Within PET-OMAD-S (machine-learned potential), PbFCl-type CaFCl (+2.4% (001) biaxial strain, out-of-plane dimension fixed) is found to have an energy relative to the unstrained cell of 8.005 meV/atom and a mean in-plane stress, positive in tension of 3.011 GPa.

Within HSE06, Zr₆FeCd₅ (Immm) (remark: doubtful: it includes the strain energy of another functional's geometry) is found to have a formation energy of 0.02 eV per atom.

Pd₂AsTe (P-6m2) was studied in BLYP, where its density of states within about 0.2 eV of the Fermi level equals 0.555 states/eV per atom and its mean Fermi velocity equals 5.569 10⁵ m/s.

SrZn₂Sb₂ (P-3m1) was studied in r²SCAN, where its lattice constant a equals 4.510 Å, its lattice constant c equals 7.738 Å, its density equals 5.626 g/cm³, its mean distance to the nearest neighbour equals 2.835 Å, its shortest distance from Zn to its first shell of neighbours equals 2.707 Å and its longest distance from Zn to its first shell of neighbours equals 2.791 Å. Experiment gives it a = 4.503, c = 7.721 Å (polycrystal).

Within HSE06, Cs₂ScI₅ (P4/mmm) (uniaxial strain ε = +0.75% along [001]) (remark: doubtful) is found to have a hole mass (harmonic mean over directions) of 0.927 m_e.

Within PBEsol+U, Pu3Al (P4mm) is found to have a calculated band gap of 0.00 eV.

ordered Mg₀.₅Cd₀.₅O (Pmmn) was studied in r²SCAN, where its volume equals 11.3 Å³ per atom.

Within PBEsol, AgSbTe (Pnma) is found to have a volume of 32.0 Å³ per atom.

Within HSE06+D3, C₃H₅AuClN (P2₁/m) (under an applied pressure of 2 GPa) is found to have a calculated smallest direct gap of 4.634 eV.

Pt₄Rh (I4/m) was studied in PBEsol, where its volume equals 14.7 Å³ per atom.

Within LDA, YZnIn (Imm2) is found to have a density of states within about 0.2 eV of the Fermi level of 0.530 states/eV per atom.

B₅AlN₄P₂ (R3) (+1% (0001) biaxial strain, out-of-plane dimension fixed) was studied in rSCAN, where its mean electron effective mass equals 0.71 electron masses.

Within r²SCAN, Sr₃V₂O₈ (C2) (biaxially strained by +1.6% in the (001) plane) (remark: doubtful) is found to have a mean electron effective mass of 2.27 electron masses.

Within r²SCAN, Ba₃InO₄F (I4/mcm) is found to have a mean electron effective mass of 0.47 electron masses.

Hf₂VS₄Te₂ (Cm) was studied in rev-vdW-DF2, where its net magnetic moment equals 0.14 μB per atom.

Ba₂HfNbSe₆ (P4/mmm) was studied in HSE06 (remark: doubtful: it includes the strain energy of another functional's geometry), where its formation energy equals -1.55 eV per atom.

AlB2-type CrB₂ (P6/mmm) (uniaxial strain ε = +0.5% along [0001]) was studied in rVV10, where its volume equals 7.7 Å³ per atom. As measured, unstrained CrB2 (P6/mmm) has a volume of 7.82 Å³/atom (diffraction).

Within PBEsol, CoIn₃ (P4₂/mnm) (uniaxial strain ε = +0.75% along [110]) is found to have a volume of 20.1 Å³ per atom. Experiment gives unstrained CoIn3 (P42/mnm) a volume of 20.70 Å³/atom (diffraction).

Within RS-DDH, Rb₂TlPO₄ (Imm2) is found to have an onset of strong absorption (10 per μm) of 6.523 eV, a reflectance at 589 nm of 6.399 %, a refractive index at 589 nm of 1.677, an extinction coefficient at 589 nm of 0.000, a refractive index at 193 nm of 2.186 and an extinction coefficient at 193 nm of 0.055.

Au₂Ag₂Ga (Cmcm) was studied in PBEsol, where its volume equals 17.2 Å³ per atom.

Ba5Sr3Ca2Zn2 (I4mm) (I4mm order with 47% unlike pairs) was studied in r2SCAN+SOC (remark: doubtful: it includes the strain energy of another functional's geometry), where its energy relative to the Imm2 order equals -9.003 meV/atom.

ordered Ga₀.₇₅Al₀.₂₅Se₀.₅S₀.₅ (P3m1) (uniaxial strain ε = +1.2% along [1-100]) was studied in r2SCAN+D3(BJ), where its volume equals 23.1 Å³ per atom.

Within r²SCAN, Ta₂Nb₂SiC₂ (R3m) (R3m ordering, 14% unlike pairs) is found to have a volume of 14.0 Å³ per atom.

Within MACE-MPA-0 (machine-learned potential), CuScO₂ (Fdd2) is found to have a volume of 16.4 Å³ per atom. In experiments on CuScO2 (P63/mmc), the volume is 12.79 Å³/atom (300 K, diffraction).

Within PBEsol, HgZnSe2 (Cm) (Cm order with 54% unlike pairs) is found to have an energy relative to the Cm order with 58% unlike pairs of 9.594 meV/atom.

FeB-type TiSi (applied [001]–[010] shear of +6.75%) was studied in WC, where its density of states within about 0.2 eV of the Fermi level equals 0.324 states/eV per atom.

Within r²SCAN, Ba₂CaTaO₆ (C2/m) is found to have a volume of 15.4 Å³ per atom.

Sc4PdCu2Ga (R-3m) was studied in MS-B86bl, where its density of states within about 0.2 eV of the Fermi level equals 0.676 states/eV per atom.

An ultrathin sheet of TiCl₃ (uniaxial Δa/a_0 = +4% at fixed transverse dimensions, with a the shortest lattice vector) was studied in PET-OMat-S (machine-learned potential), where its energy relative to the unstrained cell equals 3.682 meV/atom and its uniaxial stress, positive in tension equals 0.790 N/m.

ordered Ba₀.₂₅Sr₀.₇₅AuPb (C2/m) (lattice fixed to that of BaSr₃Au₄Sn₄) was studied in r²SCAN, where its density of states within about 0.4 eV of the Fermi level equals 0.516 states/eV per atom.

vacancy-ordered double perovskite Rb2PtCl6 (Fm-3m) (-0.5% biaxial strain in the (001) plane) was studied in DD-RSH-CAM, where its calculated band gap equals 4.91 eV.

Within rev-vdW-DF2, ordered In₀.₅Al₀.₅Sb (R3m) is found to have a lowest optical phonon at the zone centre (negative if imaginary) of 39.05 cm⁻¹.